Volume: theory against experiment

C2H3MnN9O (P21/c)
- calculated, r²SCAN+rVV10: 9.74 Å³/atom
- expt.: 10.28 Å³/atom (293 K, diffraction)
- expt.: 10.25 Å³/atom (296 K, diffraction)

GdCo5 (P6/mmm)
- calculated, SevenNet-0 (machine-learned potential): 13.95 Å³/atom
- calculated, DFT (PBE): 13.87 Å³/atom
- calculated, PET-OMat-S (machine-learned potential): 13.87 Å³/atom
- calculated, MACE-MPA-0 (machine-learned potential): 13.91 Å³/atom
- calculated, DFT (PBEsol): 13.19 Å³/atom
- calculated, DFT (r2SCAN): 13.86 Å³/atom
- expt.: 14.12 Å³/atom (diffraction)

CsAgBr2 (Cmcm)
- calculated, DFT (r2SCAN): 34.38 Å³/atom
- calculated, DFT (PBE): 35.92 Å³/atom
- calculated, r²SCAN+rVV10: 33.04 Å³/atom
- calculated, the RPA on the volume (on r²SCAN's orbitals): 33.07 Å³/atom
- calculated, optB86b-vdW: 33.2 Å³/atom
- calculated, HSEsol: 32.86 Å³/atom
- expt.: 33.86 Å³/atom (diffraction)

NbCl4F (P-1)
- calculated, r²SCAN+rVV10: 25.52 Å³/atom
- expt.: 26.99 Å³/atom (diffraction)

SrNiF6 (R-3m)
- calculated, SCAN: 11.94 Å³/atom
- calculated, r²SCAN+U: 12.07 Å³/atom
- calculated, DFT (PBEsol): 12.08 Å³/atom
- calculated, PET-MAD-S 1.6 (machine-learned potential): 12.15 Å³/atom
- calculated, DFT (PBE): 12.89 Å³/atom
- calculated, hybrid DFT (HSE06): 12.39 Å³/atom
- calculated, DFT (LDA): 11.26 Å³/atom
- calculated, DFT (r2SCAN): 12.07 Å³/atom
- expt.: 12.02 Å³/atom (diffraction)

YRu3B2 (P6/mmm)
- calculated, DFT (PBE): 13.23 Å³/atom
- calculated, DFT (LDA): 12.55 Å³/atom
- calculated, DFT (PBEsol): 12.85 Å³/atom
- calculated, DFT (r2SCAN): 13.07 Å³/atom
- calculated, hybrid DFT (HSE06): 12.89 Å³/atom
- calculated, the RPA on the volume (on r²SCAN's orbitals): 13.07 Å³/atom
- calculated, PET-OMat-S (machine-learned potential): 13.23 Å³/atom
- calculated, MS-B86bl: 13.08 Å³/atom
- expt.: 13.13 Å³/atom (diffraction)

AgHg3As2Cl3 (C2/c)
- calculated, r²SCAN+rVV10: 25.64 Å³/atom
- expt.: 25.30 Å³/atom (diffraction)

rock-salt USb
- calculated, DFT (PBEsol): 28.26 Å³/atom
- calculated, PET-OMat-S (machine-learned potential): 30.05 Å³/atom
- calculated, hybrid DFT (HSE06): 32.54 Å³/atom
- calculated, DFT (LDA): 27.55 Å³/atom
- calculated, r²SCAN-L: 32.06 Å³/atom
- calculated, DFT (r2SCAN): 32.09 Å³/atom
- calculated, MS0: 28.28 Å³/atom
- calculated, HISS: 33.37 Å³/atom
- expt.: 29.45 Å³/atom (diffraction)
- expt.: 29.66 Å³/atom (diffraction)
- expt.: 29.85 Å³/atom (diffraction)

MgTe6O13 (R-3)
- calculated, DFT (r2SCAN): 14.39 Å³/atom
- expt.: 14.15 Å³/atom (295 K, diffraction)

BaMnGaF7 (C2/c)
- calculated, r²SCAN+U: 13.34 Å³/atom
- calculated, DFT (r2SCAN): 13.3 Å³/atom
- expt.: 13.45 Å³/atom (293 K, diffraction)

TaBr5 (C2/m)
- calculated, r²SCAN+rVV10: 30.8 Å³/atom
- expt.: 31.43 Å³/atom (293 K, diffraction)

ZrPdSb (Pnma)
- calculated, PET-OMAD-S (machine-learned potential): 19.21 Å³/atom
- calculated, MS-PBEl: 19.51 Å³/atom
- calculated, DFT (PBEsol): 19.2 Å³/atom
- calculated, DFT (PBE): 19.97 Å³/atom
- calculated, DFT (r2SCAN): 19.71 Å³/atom
- calculated, r²SCAN+rVV10: 19.5 Å³/atom
- calculated, hybrid DFT (HSE06): 19.49 Å³/atom
- calculated, PET-OMat-S (machine-learned potential): 19.96 Å³/atom
- expt.: 19.17 Å³/atom (diffraction)